First-principles data

With GGA-PBEsol, we obtain for CaTl3 (Pm-3m) a density of states within about 0.2 eV of the Fermi level of 0.541 states/eV per atom.
Calculations on orthorhombic ordered Sn₀.₅Ge₀.₅O (Aem2) with rev-vdW-DF2 yield a formation energy of -1.3 eV/atom.
With r²SCAN+D3(BJ), we obtain for monoclinic ordered As₂Se₀.₅S₀.₅ (Pc) a volume of 22 Å³/atom.
With PBE+D3(BJ), we obtain for hexagonal ordered GaSe₀.₅S₀.₅ (P-6m2) (-1.5% (0001) biaxial strain, out-of-plane dimension fixed) (remark: without LO-TO splitting) a highest zone-center phonon of 351 cm-1. Experimentally, unstrained GaSe0.5S0.5 (alloy, layered hexagonal, P63/mmc) has a highest zone-centre phonon of 340 cm⁻¹ (Raman spectroscopy).
Calculations on YScAlN3 (P3m1) with GGA-PBE yield a static dielectric constant of 45.
Calculations on tetragonal Sr₂ScS₃F (I4mm) with SevenNet-0 (machine-learned potential) yield a formation energy of -2.3 eV/atom.
With GGA-PBEsol, we obtain for monoclinic ordered Zn₀.₅Hg₀.₅Se₀.₇₅Te₀.₂₅ (Pm) (under 2 GPa) a longest distance from Te to its first shell of neighbours of 2.730 Å and a change in volume of -3.547 %.
Calculations on zinc-blende nickel(II) oxide with GGA-PBE yield a density of states within about 0.2 eV of the Fermi level of 0.906 states/eV per atom, a mean Fermi velocity of 2.454 10⁵ m/s, a spin polarisation near the Fermi level of -50.53 % and a largest spin moment on one atom of 1.429 μB. In the lab, NiO (Fm-3m) shows an ordered moment of 1.81 μB (single crystal, for Ni, form factor extrapolated to Q = 0, neutron diffraction).
With PBE+D3(BJ), we obtain for monoclinic ordered W₀.₅Mo₀.₅HfS₂.₅Se₁.₅ (Pm) a volume of 20 Å³/atom.
Calculations on Ge2SiC (Pmm2) (at 6 GPa) with GGA-PBE yield a density of states within about 0.2 eV of the Fermi level of 0.140 states/eV per atom.
Calculations on EuGa2S2Se2 (Pm) with PET-OMat-S (machine-learned potential) yield a formation energy of -1.1 eV/atom.
Calculations on orthorhombic MnCoPdCu (Pmm2) with GGA-PBEsol yield a magnetic moment of 1.4 μB/atom.